Simulation summary

At the DFT-LDA level, TiS2 in P-3m1 shows a mean atomic volume of 17.4 Å³ per atom. In the lab, TiS2 (P-3m1) shows a volume of 18.96 Å³/atom (diffraction).

According to DFT (PBE), trigonal As4Ca3I4P2 in P3m1, No. 156 has a mass per unit volume of 3.529 g/cc, an average nearest-neighbor distance of 2.601 angstrom, a cell parameter a of 6.956 angstrom, a c of 11.11 angstrom and a mean radius of the first coordination shell around the calcium site of 3.387 angstrom.

At the DFT (PBEsol) level, tetragonal CHfNZr in P4/mmm, No. 123 (at 3 GPa) shows a mean atomic volume of 11.9 Å³ per atom.

At the RPBE level, cubic Ca2GeLi in F-43m, No. 216 (remark: doubtful) shows a Fermi velocity averaged over the Fermi surface of 4.346 10⁵ m/s.